r2SCANh run on monoclinic Ba₂Cu₂HfSe₅ (C2/m, #12), neutral Se vacancy finished: net magnetic moment of the vacancy supercell relative to the pristine supercell = 0.00 μ_B
hybrid DFT (HSE06) run on monoclinic Mo₁₅N₁₆ (Cm, #8) finished: calculated band gap = 0.00 eV
r2SCAN+U run on orthorhombic Fe₃O₄ (ferrosoferric oxide) (Imma, #74) finished: magnetisation μ0M = 0.62 T; vs measured: Fe3O4 (inverse spinel, Fd-3m): saturation magnetisation = 0.603 T (saturation)
HSE06, as a correction to r2SCAN run on tetragonal Ba₇SrTi₈O₂₄ (100) (I4mm, #107) (remark: about 1.0 eV more on a face of like energy) finished: HSE06 electron affinity = 2.77 eV, HSE06 E_vac − E_VBM at the most stable surface = 6.14 eV
DFT (r2SCAN) run on monoclinic Na₂Ni₂B₁₂O₂₁ (C2/c, #15) finished: density = 2.89 g/cm3, energy above the lowest-energy combination of other phases = -14 meV/atom, cohesive energy of the solid = 6.36 eV atom⁻¹
vdW-DF3-opt2 run on tetragonal Mg₄TeSe₂S (P4̄m2, #115) finished: cell volume per atom = 27.1 Å3/atom
DFT (r2SCAN) run on CuC2H4SI (P-1) finished: electronic contribution to the dielectric constant from r2SCAN = 3.82
r2SCAN+rVV10 run on 2H-molybdenum(IV) sulfide, neutral Mo vacancy, under molybdenum-rich conditions finished: E_form = 7.37 eV
DFT (r2SCAN) run on orthorhombic TmFe₄Si₂ (Pnnm, #58) finished: enthalpy of formation = -0.41 eV atom⁻¹
DFT (r2SCAN) run on KInO2 (R-3m) finished: magnetic moment per atom = 0.00 μB/atom
DFT (r2SCAN) run on tetragonal Sr₂ZnMoO₆ finished: density = 5.79 g/cm3, energy above the lowest-energy combination of other phases = 2 meV/atom, cohesive energy of the solid = 5.35 eV atom⁻¹
DFT (r2SCAN) run on Ag2HgF5 (C2/c) finished: density = 7.05 g/cm3, energy above the lowest-energy combination of other phases = 29 meV/atom, cohesive energy of the solid = 2.69 eV atom⁻¹, DOS at the Fermi level = 0.11 per eV per atom
the study of doping limits (r2SCAN, against HSE06's band edges) run on orthorhombic Hf₂ZrN₄ (Cmcm, #63) finished: n-type pinning energy below the CBM = -1.486 eV, p-type doping limit above the VBM = 0.37 eV
DFT (r2SCAN) run on BaRuGa3 (Pm-3m), (210) surface finished: specific surface energy = 1.07 J/m^2
hybrid DFT (HSE06) run on Ruddlesden–Popper K₂SrTa₂O₇ finished: calculated minimum vertical gap between the valence and conduction bands = 4.10 eV, calculated E_gap with SO coupling = 3.61 eV; vs measured: optical gap = 3.8 eV (roughly, at an unstated temperature, by diffuse reflectance, on a powder)
the study of a defect (r2SCAN+rVV10, along one configuration coordinate) run on beta-indium(II) selenide, Ge at the Se position finished: full width at half maximum of the defect emission at 300 K = 0.27 eV, defect electron-phonon coupling strength (Huang-Rhys S) = 19.0